First-principles data

As measured, Al (Fm-3m) has a volume of 16.41 Å³/atom (diffraction). With PBE, we obtain for hexagonal close-packed Al a volume of 17 Å^3/atom.
Calculations on Nb₃AsP₂ [Cm, monoclinic] (Cm ordered phase, 25% dissimilar pairs) with PET-OMAD-S (machine-learned potential) yield a volume of 16 Å^3/atom.
Calculations on Pb₄HfZrSn₂O₁₂ [Amm2, orthorhombic] with PBEsol yield a volume of 14 Å^3/atom.
Calculations on In₃P₂As [P3m1, trigonal] with MACE-MPA-0 (machine-learned potential) yield a volume of 28 Å^3/atom.
When unstrained ZnGeN2 (Pna21) is measured, the volume is 11.40 Å³/atom (diffraction). Calculations on β-NaFeO2-type ZnGeN₂ (+2% (001) biaxial strain) with PBE+D3 yield a volume of 12 Å^3/atom.
With PBE, we obtain for SnReS₄ [Imma, orthorhombic] a volume of 23 Å^3/atom.
With PBE, we obtain for HoCoAl [Amm2, orthorhombic] a volume of 17 Å^3/atom.
Calculations on Li₂TaSbO₆ [R3, rhombohedral] (9 GPa) with PBE yield a volume of 10 Å^3/atom.
Calculations on Pb₃Sn₂S₂Se₃ [R3m, rhombohedral] (+1.5% (001) biaxial strain) with MACE-MPA-0 (machine-learned potential) yield a volume of 29 Å^3/atom.
With PBEsol, we obtain for Sr₂HfRuO₆ [I4/m, tetragonal] (-2% (100) biaxial strain) a volume of 12 Å^3/atom.
Calculations on Mn₂PtNi₅ [Pmmm, orthorhombic] (+2% strain applied along the [100] axis) with PET-OMat-S (machine-learned potential) yield a volume of 12 Å^3/atom.
Calculations on Ag5NiSn2 [Pm] with PET-OMat-S (machine-learned potential) yield a volume of 18 Å^3/atom.
With CHGNet 0.3.0+D3(BJ) (machine-learned potential), we obtain for 4H-SnS2 [P63mc] (+0.8% biaxial strain in the (0001) plane) a volume of 23 Å^3/atom.
Experiment gives unstrained AuCu (P4/mmm) a volume of 14.39 Å³/atom (diffraction). Calculations on L10 AuCu [P4/mmm, tetragonal] (+2% (001) biaxial strain) with PBEsol yield a volume of 14 Å^3/atom.
With PBE+U, we obtain for KCuCoF₅ [Imma, orthorhombic] a volume of 15 Å^3/atom.
Calculations on Sn₃Si₄Ge₇ [R3m, rhombohedral] (-0.8% (0001) biaxial strain) with PBE yield a volume of 25 Å^3/atom.
Calculations on ordered Hf₀.₅Zr₀.₅O₂ [P-4m2, tetragonal] with r2SCAN yield a volume of 11 Å^3/atom.
Calculations on KLaSn₂S₆ [P4/mmm, tetragonal] with PET-OMat-S (machine-learned potential) yield a volume of 25 Å^3/atom.
In the lab, LaAgOS (P4/nmm) shows a volume of 18.53 Å³/atom (diffraction). With PBE+D3(BJ), we obtain for LaAgOS [P3m1] a volume of 22 Å^3/atom.
With MACE-MPA-0 (machine-learned potential), we obtain for BaPbZr₂O₆ [P4/mmm, tetragonal] a volume of 15 Å^3/atom.
With PBEsol, we obtain for PbZnO₂ [P4/nmm, tetragonal] (+2% (001) biaxial strain) a volume of 18 Å^3/atom.
With PBE, we obtain for Ba2CdGeO5 [Pmm2] a volume of 18 Å^3/atom.
Calculations on SnSi₆Ge₇ [R3, rhombohedral] (+0.8% (0001) biaxial strain) with PET-OMat-S (machine-learned potential) yield a volume of 23 Å^3/atom.
With PBEsol, we obtain for ThAu [Cmcm, orthorhombic] a volume of 25 Å^3/atom.
With CHGNet 0.3.0 (machine-learned potential), we obtain for KRbPt₂O₃ [R-3m, rhombohedral] a volume of 30 Å^3/atom.
With PET-MAD-S 1.6 (machine-learned potential), we obtain for TlInAsBr [Fmmm, orthorhombic] (+1.5% (001) biaxial strain) a volume of 30 Å^3/atom.
Calculations on BaHfS₃ [P4mm, tetragonal] with PBE yield a volume of 25 Å^3/atom.
With PBEsol, we obtain for ordered Ga₀.₈₇₅Al₀.₁₂₅N [P3m1, trigonal] (+1% (0001) biaxial strain) a volume of 11 Å^3/atom.
With PBE, we obtain for HfCd₂ [P6₃/mmc, hexagonal] a volume of 21 Å^3/atom.
With PBEsol, we obtain for ScYAl₂N₄ [P2/m, monoclinic] a volume of 11 Å^3/atom.
Calculations on PdAuSn8 [C222] with rSCAN yield a volume of 25 Å^3/atom.
With PBE, we obtain for ordered Zr₀.₅Hf₀.₅Si [Pmmm, orthorhombic] a volume of 18 Å^3/atom.